First-principles data

Compound & Space group & Case & experimental value & Functional & Remark & Volume [Å³/atom] \\
\hline
ScTaGa & #129 & - & - & PBEsol & - & 18.9 \\
Ga$_3$AlAsSb$_3$ & #156 & -1% axial strain in the [11$\bar{2}$0] direction & - & r2SCAN & - & 27.3 \\
ScZn$_3$ & #225 & - & - & HSE06 & - & 16.2 \\
SrMgTe$_2$ & #166 & - & - & r2SCAN0 & - & 31.3 \\
BaBeSnO$_4$ & #8 & - & - & MACE-MPA-0 (machine-learned potential) & - & 16.5 \\
CdZn3SeTeS2 & Pmm2 & - & - & HSE06 & - & 24.2 \\
MgZrCo & #63 & - & - & EAM (force field) & doubtful: it relaxed to a cell whose proportions differ from the given one's by over 8% & 17.9 \\
Mg$_2$Pb$_3$S$_5$ & #166 & - & - & MACE-MPA-0 (machine-learned potential) & - & 23.2 \\
CaAgLaGa & #216 & - & - & LAK & - & 27.6 \\
Si$_2$CGe & #122 & ε$_{biax}$ = -1.5% in the (001) plane & - & LDA & - & 14.3 \\
Al3BP4 & Amm2 & - & - & GFN1-xTB (tight binding) & - & 19.1 \\
CsBaSrO6I & R3 & - & - & PBEsol & doubtful & 18.5 \\
Ti$_4$NiPd & #123 & - & - & MACE-MPA-0 (machine-learned potential) & - & 15.4 \\
MoPd$_3$ & #59 & - & - & EAM (force field) & - & 15.6 \\
ScAgSe$_2$ & #160 & - & - & MACE-MPA-0 (machine-learned potential) & - & 24.5 \\
nickel(II) telluride (NiTe) & #63 & - & NiTe (P63/mmc): volume = 18.15 Å³/atom (diffraction) & r2SCAN+SOC & - & 19.5 \\